ZrTiO4 (zirconium titanate) in P2/c by DFT (r2SCAN) => modulus of elasticity in tension 229 GPa; vs expt.: ZrTiO4 (alloy, Pbcn): Young's modulus 161 GPa (impulse excitation on ceramics of several porosities)
Lu3Cu6ScIn2O12 in C2/m by r²SCAN+U => modulus of elasticity in tension 106 GPa
Ba3La2Ge2Se4 in R-3m by r²SCAN+rVV10 => modulus of elasticity in tension 64 GPa
BaPbLa2Ga2O8 in P21 by DFT (r2SCAN) => modulus of elasticity in tension 118 GPa
Ba2Ni2Cu in P-3m1 by DFT (r2SCAN) => modulus of elasticity in tension 28 GPa
ZrSn2O6 in Cmmm by DFT (r2SCAN) => modulus of elasticity in tension 254 GPa
W5Mo in Cmmm by r²SCAN+rVV10 => modulus of elasticity in tension 410 GPa
AgCuZnAlSe4 in I-4 by r²SCAN+rVV10 => modulus of elasticity in tension 43 GPa